Within EAM (force field), intermetallic ZrTi2Pd (P4/mmm) (remark: doubtful: it relaxed to a cell whose proportions differ from the given one's by over 8%) is found to have a stiffness matrix element C44 of 68.94 GPa, a Poisson's ratio (Voigt–Reuss–Hill average) of 0.403, a polycrystalline longitudinal sound velocity of 5.045 km/s, a transverse elastic wave velocity in the polycrystal of 2.038 km/s and a ΘD (elastic) of 259.8 K.
Within DD-r²SCANH, the cesium lutetium gallium fluoride CsLuGaF7 (Amm2) is found to have a calculated lowest direct band-gap energy E_dir of 10.27 eV.
Within PET-OMAD-S (machine-learned potential), the zirconium mercury selenide ZrHgSe2 (R-3m) (remark: without LO-TO splitting) is found to have a highest-frequency Γ mode without LO–TO splitting of 259 cm-1.
quartz-type GeO2 was studied in LDA (remark: without LO-TO splitting), where its highest-frequency Γ mode without LO–TO splitting equals 919 cm-1. In the lab, it shows a highest zone-centre phonon of 960 cm⁻¹ (Raman).